First-principles data

When BiOF (P3m1) is calculated with rev-vdW-DF2, the mean electron mass is 1.74 m_e.
We ran r²SCAN on Sn₂Zn₂SrLa (No. 164) and found that its density of states within about 0.2 eV of the Fermi level is 0.360 states/eV per atom.
When VS₂H (No. 160) is calculated with LDA, the volume is 12.4 Å³/atom.
When RhPtW₆ (No. 123) (+1% uniaxial strain parallel to [001]) is calculated with GGA-PBEsol, the density of states within about 0.2 eV of the Fermi level is 0.879 states/eV per atom, the energy relative to the unstrained cell is 0.916 meV/atom and the uniaxial stress, positive in tension is 1.893 GPa.
We ran HSE06+D3(BJ) on WTa₂S₄Te₂ (No. 156) (remark: doubtful: it includes the strain energy of another functional's geometry) and found that its energy of formation is -0.83 eV/atom.
We ran r²SCAN on ordered PtGe₀.₅Si₀.₅ (No. 26) and found that its volume is 15.8 Å³/atom.
We ran HSE on Pt₂Co₃Si₅ (No. 123) and found that its theoretical band gap is 0.00 eV.
We ran optPBE-vdW on FeIr₃ (No. 194) (remark: not the ground state) and found that its net moment is 0.63 μB/atom.
We ran TASK on VLuNO (No. 123) (biaxially strained by +4.5% in the (001) plane) and found that its net moment is 0.00 μB/atom.
When CdYAsO (No. 129) (in the unit cell of YZnAsO) is calculated with DSH, the theoretical smallest direct gap is 2.079 eV.
We ran EAM (force field) on WAg (Pm-3m) (at 3 GPa) (remark: without LO-TO splitting) and found that its top optical phonon is 197 cm-1.
When PdNa₂I₆ (No. 148) is calculated with optB88-vdW, the volume is 34.7 Å³/atom.
When InKS₂ (No. 5) is calculated with r²SCAN, the mean electron mass is 0.38 m_e.
When murdochite-type MnMg₆O₈ (+1% uniaxial strain parallel to [001]) is calculated with PBE0-1/3, the theoretical band gap is 5.77 eV.
When ZnCuSrAs₂ (No. 119) is calculated with PET-MAD-S 1.6 (machine-learned potential), the lowest optical phonon at the zone centre (negative if imaginary) is 72.64 cm⁻¹.
When Al₂Ni₉Si (No. 123) (under 4.5 GPa) is calculated with TM (remark: doubtful: the cell isn't fully relaxed), the volume is 10.5 Å³/atom.
When CdPbSe₂ (No. 123) is calculated with MS-B86bl, the energy of formation is -0.40 eV/atom.
We ran MACE-MPA-0 (machine-learned potential) on PuIr3B2 (P6/mmm) (+1.6% biaxial strain in the (0001) plane) and found that its volume is 13.8 Å³/atom.
When Zn₄Sr₂GeSi₃ (No. 115) is calculated with r²SCAN, the lattice constant a is 4.300 Å, the lattice constant c is 10.49 Å, the density is 5.079 g/cm³, the mean distance to the nearest neighbour is 2.659 Å, the shortest distance from Ge to its first shell of neighbours is 2.575 Å and the longest distance from Ge to its first shell of neighbours is 2.575 Å.
We ran HSE on PtSnS₄ (No. 12) (remark: doubtful: it includes the strain energy of another functional's geometry) and found that its energy of formation is -0.44 eV/atom.
We ran LDA on molybdenum(IV) selenide (MoSe₂) (No. 187) (under 1 GPa) and found that its hole mass (harmonic mean over directions) is 1.110 m_e. In the lab, MoSe2 (phase not stated) shows a hole mass of 0.75 m_e (monolayer, spin-resolved, heavier of two spin-split valence bands).
When Fe₃MnSi₄ (No. 146) is calculated with TM, the density of states within about 0.2 eV of the Fermi level is 0.533 states/eV per atom, the spin polarisation near the Fermi level is -55.77 % and the largest spin moment on one atom is 0.757 μB.
We ran GGA-PBEsol on ordered Mg₀.₇₅Cd₀.₂₅O (No. 65) and found that its volume is 10.4 Å³/atom.
When ScMnPt2 (P4/mmm) (-3.6% biaxial strain in the (001) plane) is calculated with GGA-PBEsol, the lattice constant a is 3.915 Å, the lattice constant c is 3.863 Å, the density is 13.74 g/cm³, the mean distance to the nearest neighbour is 2.750 Å, the shortest distance from Mn to its first shell of neighbours is 2.750 Å and the longest distance from Mn to its first shell of neighbours is 2.768 Å.
When NiRuFe₈ (No. 156) is calculated with PET-OMat-S (machine-learned potential), the volume is 10.8 Å³/atom.
We ran LDA on PbVO₂ (No. 166) (AFM ↑↑↓↓) and found that its net moment is 0.00 μB/atom.
We ran r²SCAN on ordered CdS₀.₈Se₀.₂ (No. 87) (+2% uniaxial strain parallel to [001]) and found that its mean transverse strain is -0.526 %.
When NdCuAl (P-62m) is calculated with GGA-PBEsol, the density of states within about 0.2 eV of the Fermi level is 2.039 states/eV per atom, the spin polarisation near the Fermi level is 76.60 % and the largest spin moment on one atom is 3.041 μB.
We ran SCAN on Mo₃Ru (No. 11) and found that its density of states within about 0.2 eV of the Fermi level is 0.824 states/eV per atom.
We ran r²SCAN on Sn₄GeSi₇ (No. 156) and found that its lattice constant a is 4.099 Å, its lattice constant c is 20.41 Å, its density is 4.160 g/cm³ and its mean distance to the nearest neighbour is 2.477 Å.
When rhombohedral lanthanum gallium oxide (No. 167) is calculated with MS1, the volume is 11.9 Å³/atom. When it is measured, the volume is 11.91 Å³/atom (diffraction).
When Zn₆HgSe₇ (No. 160) is calculated with PET-MAD-S 1.6 (machine-learned potential), the lowest optical phonon at the zone centre (negative if imaginary) is 19.89 cm⁻¹.